[r²SCAN] Sc3AuN in Imma (remark: without scattering by electrons; metallic, and in good metals electrons carry most of the heat; the lattice part leaves out scattering by electrons, so may be too high): lattice thermal conductivity along the a axis at 300 K from the Boltzmann transport equation with r2SCAN = 5.22 W/m-K, b-axis κl at T = 300 K obtained by solving the BTE with the r²SCAN functional = 4.78 W/m-K, r2SCAN BTE lattice thermal conductivity along c at 300 K = 5.25 W/m-K, average lattice thermal conductivity κL at 300 K without isotope scattering (Boltzmann transport equation, r2SCAN) = 5.09 W/m-K, lattice thermal conductivity along the most conductive direction at 300 K (BTE, r2SCAN) = 5.25 W/m-K
[r²SCAN] SrCaP2 in P-62m: lattice thermal conductivity along the a axis at 300 K from the Boltzmann transport equation with r2SCAN = 5.10 W/m-K, b-axis κl at T = 300 K obtained by solving the BTE with the r²SCAN functional = 5.10 W/m-K, r2SCAN BTE lattice thermal conductivity along c at 300 K = 5.53 W/m-K, phonon mean free path at 50% cumulative lattice thermal conductivity at 300 K (BTE, r2SCAN) = 34.4 nm, average lattice thermal conductivity κL at 300 K without isotope scattering (Boltzmann transport equation, r2SCAN) = 5.29 W/m-K, four-phonon contribution to the total scattering rate of heat-carrying phonons at 300 K (BTE, r2SCAN) = 5.0 %
[r²SCAN] HgCdSeS in R3m: lattice thermal conductivity along the a axis at 300 K from the Boltzmann transport equation with r2SCAN = 1.35 W/m-K, b-axis κl at T = 300 K obtained by solving the BTE with the r²SCAN functional = 1.35 W/m-K, r2SCAN BTE lattice thermal conductivity along c at 300 K = 0.97 W/m-K, phonon mean free path at 50% cumulative lattice thermal conductivity at 300 K (BTE, r2SCAN) = 10.4 nm, average lattice thermal conductivity κL at 300 K without isotope scattering (Boltzmann transport equation, r2SCAN) = 1.23 W/m-K, four-phonon contribution to the total scattering rate of heat-carrying phonons at 300 K (BTE, r2SCAN) = 48.5 %
[r²SCAN] chalcopyrite ZnSiAs2: lattice thermal conductivity along the a axis at 300 K from the Boltzmann transport equation with r2SCAN = 22.60 W/m-K, b-axis κl at T = 300 K obtained by solving the BTE with the r²SCAN functional = 22.60 W/m-K, r2SCAN BTE lattice thermal conductivity along c at 300 K = 20.96 W/m-K, phonon mean free path at 50% cumulative lattice thermal conductivity at 300 K (BTE, r2SCAN) = 256.2 nm, average lattice thermal conductivity κL at 300 K without isotope scattering (Boltzmann transport equation, r2SCAN) = 22.94 W/m-K, four-phonon contribution to the total scattering rate of heat-carrying phonons at 300 K (BTE, r2SCAN) = 9.3 % [experiment: thermal conductivity = 0.14 W/(cm K), or 14 W/(m K) (300 K), thermal conductivity = 14 W/(m K) (300 K)]
[r²SCAN] MgO in Fm-3m: lattice thermal conductivity along the a axis at 300 K from the Boltzmann transport equation with r2SCAN = 58.15 W/m-K, b-axis κl at T = 300 K obtained by solving the BTE with the r²SCAN functional = 58.15 W/m-K, r2SCAN BTE lattice thermal conductivity along c at 300 K = 58.15 W/m-K, phonon mean free path at 50% cumulative lattice thermal conductivity at 300 K (BTE, r2SCAN) = 43.2 nm, average lattice thermal conductivity κL at 300 K without isotope scattering (Boltzmann transport equation, r2SCAN) = 66.31 W/m-K, four-phonon contribution to the total scattering rate of heat-carrying phonons at 300 K (BTE, r2SCAN) = 10.2 % [experiment: thermal conductivity = 42 W/(m K) (298 K), thermal conductivity = 36 W/(m K) (approximate value)]
[r²SCAN] Na6MgBr8 in Fm-3m: lattice thermal conductivity along the a axis at 300 K from the Boltzmann transport equation with r2SCAN = 0.95 W/m-K, b-axis κl at T = 300 K obtained by solving the BTE with the r²SCAN functional = 0.95 W/m-K, r2SCAN BTE lattice thermal conductivity along c at 300 K = 0.95 W/m-K, phonon mean free path at 50% cumulative lattice thermal conductivity at 300 K (BTE, r2SCAN) = 10.8 nm, average lattice thermal conductivity κL at 300 K without isotope scattering (Boltzmann transport equation, r2SCAN) = 0.96 W/m-K, four-phonon contribution to the total scattering rate of heat-carrying phonons at 300 K (BTE, r2SCAN) = 13.4 %
[r²SCAN+rVV10] La3InTe6 in Cmc21: lattice thermal conductivity along the a axis at 300 K from the Boltzmann transport equation with r2SCAN = 1.62 W/m-K, b-axis κl at T = 300 K obtained by solving the BTE with the r²SCAN functional = 1.36 W/m-K, r2SCAN BTE lattice thermal conductivity along c at 300 K = 1.51 W/m-K, phonon mean free path at 50% cumulative lattice thermal conductivity at 300 K (BTE, r2SCAN) = 64.5 nm, average lattice thermal conductivity κL at 300 K without isotope scattering (Boltzmann transport equation, r2SCAN) = 1.51 W/m-K, four-phonon contribution to the total scattering rate of heat-carrying phonons at 300 K (BTE, r2SCAN) = 5.6 %
[r²SCAN] KSb in P21/c: lattice thermal conductivity along the a axis at 300 K from the Boltzmann transport equation with r2SCAN = 0.53 W/m-K, b-axis κl at T = 300 K obtained by solving the BTE with the r²SCAN functional = 0.85 W/m-K, r2SCAN BTE lattice thermal conductivity along c at 300 K = 0.60 W/m-K, phonon mean free path at 50% cumulative lattice thermal conductivity at 300 K (BTE, r2SCAN) = 16.5 nm, average lattice thermal conductivity κL at 300 K without isotope scattering (Boltzmann transport equation, r2SCAN) = 0.65 W/m-K, four-phonon contribution to the total scattering rate of heat-carrying phonons at 300 K (BTE, r2SCAN) = 7.9 %
[r²SCAN+rVV10] chalcopyrite-type ZnSiP2: lattice thermal conductivity along the a axis at 300 K from the Boltzmann transport equation with r2SCAN = 28.83 W/m-K, b-axis κl at T = 300 K obtained by solving the BTE with the r²SCAN functional = 28.83 W/m-K, r2SCAN BTE lattice thermal conductivity along c at 300 K = 28.71 W/m-K, phonon mean free path at 50% cumulative lattice thermal conductivity at 300 K (BTE, r2SCAN) = 532.3 nm, average lattice thermal conductivity κL at 300 K without isotope scattering (Boltzmann transport equation, r2SCAN) = 29.84 W/m-K, four-phonon contribution to the total scattering rate of heat-carrying phonons at 300 K (BTE, r2SCAN) = 5.8 %
[r²SCAN] trirutile Li2TiF6: lattice thermal conductivity along the a axis at 300 K from the Boltzmann transport equation with r2SCAN = 3.07 W/m-K, b-axis κl at T = 300 K obtained by solving the BTE with the r²SCAN functional = 3.07 W/m-K, r2SCAN BTE lattice thermal conductivity along c at 300 K = 2.16 W/m-K, phonon mean free path at 50% cumulative lattice thermal conductivity at 300 K (BTE, r2SCAN) = 5.1 nm, average lattice thermal conductivity κL at 300 K without isotope scattering (Boltzmann transport equation, r2SCAN) = 2.78 W/m-K, four-phonon contribution to the total scattering rate of heat-carrying phonons at 300 K (BTE, r2SCAN) = 14.6 %
[r²SCAN] Mg2SnS4 in Pnma: lattice thermal conductivity along the a axis at 300 K from the Boltzmann transport equation with r2SCAN = 1.91 W/m-K, b-axis κl at T = 300 K obtained by solving the BTE with the r²SCAN functional = 2.85 W/m-K, r2SCAN BTE lattice thermal conductivity along c at 300 K = 3.47 W/m-K, phonon mean free path at 50% cumulative lattice thermal conductivity at 300 K (BTE, r2SCAN) = 32.6 nm, average lattice thermal conductivity κL at 300 K without isotope scattering (Boltzmann transport equation, r2SCAN) = 2.79 W/m-K, four-phonon contribution to the total scattering rate of heat-carrying phonons at 300 K (BTE, r2SCAN) = 6.2 %
[r²SCAN+rVV10] Cd2SnSe4 in I-4: lattice thermal conductivity along the a axis at 300 K from the Boltzmann transport equation with r2SCAN = 3.69 W/m-K, b-axis κl at T = 300 K obtained by solving the BTE with the r²SCAN functional = 3.69 W/m-K, r2SCAN BTE lattice thermal conductivity along c at 300 K = 2.46 W/m-K, phonon mean free path at 50% cumulative lattice thermal conductivity at 300 K (BTE, r2SCAN) = 45.6 nm, average lattice thermal conductivity κL at 300 K without isotope scattering (Boltzmann transport equation, r2SCAN) = 3.35 W/m-K, four-phonon contribution to the total scattering rate of heat-carrying phonons at 300 K (BTE, r2SCAN) = 14.1 %